First-principles data

Measurements on CuGaSe2 (I-42d) find a formation enthalpy of -316.6 kJ/mol, or -0.8203 eV/atom. chalcopyrite CuGaSe2 was studied in PBEsol, where its E_f equals -0.5 eV atom⁻¹.

RbKLaYO4 (space group P2/m) was studied in HSE06, where its mean K–neighbor distance (6 nearest neighbors) equals 2.853 Å and its mean Rb–neighbor distance (6 nearest neighbors) equals 2.941 Å.

AuCuGa2O4 (space group P-6m2) was studied in LDA+U (remark: doubtful: the gap is so narrow that the bands may be inverted), where its hole effective mass m_h* harmonically averaged over directions equals 0.380 mₑ.

Within PBEsol, NaICl2 (space group C2/c) (-1% (001) biaxial strain) is found to have a calculated minimum direct band gap of 1.746 eV.

When unstrained Cu2SiS3 (Cc) is measured, the band gap is 2.56 eV (powder). Within HSE06, monoclinic Cu2SiS3 (biaxially strained by +3% in the (001) plane, cell otherwise fixed) is found to have a calculated VBM–CBM gap of 2.3 eV.

Within HSE06, HfAl2Mn3 (space group P4/mmm) (remark: without LO-TO splitting) is found to have a top zone-centre optical mode of 272 cm^-1.

Bi2AlO4F (space group C2/m) was studied in B1WC, where its calculated VBM–CBM gap equals 4.0 eV.

Within HSE06, Fe2Al (space group I4/mmm) (remark: doubtful: it relaxed to a cell whose proportions differ from the given one's by over 8%) is found to have a magnetic moment of 1.8 μ_B/atom.

zinc-blende GaN (space group F-43m) (+2.4% shear strain between [110] and [001]) was studied in PBEsol, where its energy difference ΔE with respect to the unstrained lattice equals 3.085 meV/atom and its shear component of the stress tensor equals 3.618 GPa.

Within LDA, ZrAuZn2 (space group P4/mmm) is found to have an E_f of -0.3 eV atom⁻¹.

CdIn4P4Se (space group R3m) (+3.6% shear strain between [1-100] and [11-20]) was studied in r2SCAN, where its energy difference ΔE with respect to the unstrained lattice equals 3.585 meV/atom and its shear component of the stress tensor equals 1.212 GPa.

Ta2NbWO6 (space group R3) was studied in LDA (remark: doubtful: it includes the strain energy of another functional's geometry), where its energy of mixing ΔE_mix (reference states: Nb3WO6 and Ta3WO6, both in space group R3) equals -6.131 meV/atom.

ZrTi2Al4 (space group I4/mmm) was studied in PBEsol+DMFT, where its largest long-lived d-shell local moment in the paramagnetic state equals 0.238 μ_B, its maximum short-time (τ = 0) d-shell moment equals 1.664 μ_B and its mass enhancement m*/m equals 1.171.

Within HISS, MgYScNi2 (space group I-4m2) (constrained to the MgYScPt2 lattice) is found to have a calculated VBM–CBM gap of 0.0 eV.

Within HSE06, Pb4CdSTe4 (space group R-3m) (ε_[1-100] = +2%, uniaxial) is found to have an average Poisson strain of -0.647 %.

Mg2GaBiO6 (space group R3) (-4.5% biaxial strain in the (10-10) plane) was studied in SevenNet-l3i5 (machine-learned potential), where its mean atomic volume equals 11 Å^3/atom.

Within r2SCAN, In3BN2As2 (space group Cm) is found to have a frequency of the lowest Γ-point optical mode (negative values denote imaginary frequencies) of 54.72 cm^-1.

Within PET-OMAD-S (machine-learned potential), TiZnAl (space group Immm) (remark: without LO-TO splitting) is found to have a top zone-centre optical mode of 401 cm^-1.

Hg3AsClI2 (space group Pm) was studied in B3PW91, where its calculated VBM–CBM gap equals 1.3 eV.

Na7TaO6 (space group R3) was studied in r2SCAN, where its frequency of the lowest Γ-point optical mode (negative values denote imaginary frequencies) equals 74.40 cm^-1, its one-third of the trace of the high-frequency dielectric tensor equals 3.040, its mean long-wavelength refractive index equals 1.744 and its optical birefringence (extraordinary minus ordinary) equals -0.023.

Li2PbGeSe2S2 (space group Fmm2) was studied in r2SCAN, where its frequency of the lowest Γ-point optical mode (negative values denote imaginary frequencies) equals -45.02 cm^-1.

Within vdW-DF2, Co2CuIn (space group P4/mmm) is found to have a magnetic moment of 0.7 μ_B/atom.

Zn2Si2Sb3As (space group C2) was studied in r2SCAN, where its highest Γ-point phonon frequency of the simulation cell equals 358.9 cm^-1 and its energy of mixing ΔE_mix (reference states: ZnSiAs2 and ZnSiSb2, both in space group I-42d) equals 16.36 meV/atom.

LiGaSeS (space group I2_12_12_1) (-1.5% (001) biaxial strain) was studied in HSE06, where its frequency of the lowest Γ-point optical mode (negative values denote imaginary frequencies) equals 90.30 cm^-1.